Computed values

r2SCAN+U+rVV10 predicts that the cesium cobalt chloride CsCo2Cl5 in P31m, No. 157 has an enthalpy of formation of -1.36 eV per atom.

r2SCAN predicts that Na2Ti3O7 in P21/m has an atomic volume of 12.1 Å³/atom. Measurements on it find a volume of 12.16 Å³/atom (diffraction).

r2SCAN gives intermetallic CdSn2 in P6/mmm, No. 191 a density of 7.27 g/cm³, a decomposition energy (negative if stable) of 138 meV/atom, an E_coh of 2.39 eV per atom and a D(E_F) of 0.52 per eV per atom.

r2SCAN predicts that CaPt(CN)2 in P-3m1, No. 164 has a theoretical VBM–CBM gap of 0.00 eV.

r2SCAN predicts that the potassium chromium tin sulfide KCrSnS4 in Pm, No. 6 has a net magnetization of 0.00 μ_B/atom.

r2SCAN predicts that LaPt5Sb in R-3m has a density of 15.59 g/cm³, a decomposition energy (negative if stable) of 34 meV/atom, an E_coh of 5.75 eV per atom and a D(E_F) of 0.38 per eV per atom.

r2SCAN+rVV10 predicts that chromium(III) oxychloride in I4/m, No. 87 has an atomic volume of 15.0 Å³/atom.

PBE gives intermetallic ScTa3Rh4 in P4/mmm, No. 123 an atomic volume of 16.1 Å³/atom.

PBE gives the barium tantalum oxide Ba2Ta4O11 in Pm, No. 6 a net magnetization of 0.00 μ_B/atom.

r2SCAN gives W4ReSi3 in I4/mcm a theoretical VBM–CBM gap of 0.00 eV.

r2SCAN+rVV10 predicts that PdClF in P21, No. 4 has a density of 4.96 g/cm³, a decomposition energy (negative if stable) of 34 meV/atom and an E_coh of 3.25 eV per atom.

r2SCAN predicts that ZrMn2Ge2 in I4/mmm has an enthalpy of formation of -0.42 eV per atom.

PBE predicts that intermetallic K2PdBi2 in Cmcm, No. 63 (no spin) has an enthalpy of formation of -0.32 eV per atom.

HSE06 predicts that CsCuHfS3 in Cmcm has a theoretical E_g^dir of 1.67 eV. In the lab, CsCuHfS3 (Cmcm) shows a band gap of 1.7 eV (powder, diffuse reflectance).

r2SCAN predicts that BaSeS2 in P-421m, No. 113 has a net magnetization of 0.00 μ_B/atom.

PBE predicts that CoAl2CrO6 in Cm has an enthalpy of formation of -2.16 eV per atom.

r2SCAN gives Ra2TiO3(TeO3) in R3m an enthalpy of formation of -2.59 eV per atom.

G0W0 with the Bethe-Salpeter equation (from r2SCAN) predicts that strontium hexafluorosilicate in Fm-3m, No. 225 has a theoretical G0W0+BSE optical gap of 10.33 eV, an energy of the lowest-lying direct excitonic state at the G₀W₀+BSE level of 10.33 eV and a theoretical exciton binding energy included in the optical gap of 2.03 eV.

r2SCAN+rVV10 predicts that K2TlSbTe4 in I-42m, No. 121 has a net magnetization of 0.00 μ_B/atom.

PBE gives intermetallic Ta3Ir2Be7 in R-3m, No. 166 an enthalpy of formation of -0.26 eV per atom.

HSEsol gives elpasolite Cs2NaLaI6 a theoretical E_g^dir of 4.19 eV, a density of 4.17 g/cm³ and a decomposition energy (negative if stable) of 24 meV/atom. In experiments on Cs2NaLaI6 (elpasolite), the density is 4.2 g/cm³ (approximate value, Ce-doped).

r2SCAN gives intermetallic LaZr2Zn6 in P6/mmm, No. 191 (remark: the magnetic order is undecided) a largest atom-resolved magnetic moment of 0.23 μB, a volume magnetization μ_0M of 0.06 T, a magnitude of the spin polarization at the Fermi level of 22 % and a ferromagnetic stabilization energy relative to the lowest competing magnetic order of 3 meV per magnetic atom.

r2SCAN+rVV10 predicts that Cs2Mg(TeO3)2 in R-3m, No. 166 has a density of 5.20 g/cm³, a decomposition energy (negative if stable) of 28 meV/atom and an E_coh of 4.09 eV per atom.

r2SCAN gives the platinum tin telluride PtSnTe in Pca21, No. 29 a K_0 of 106 GPa.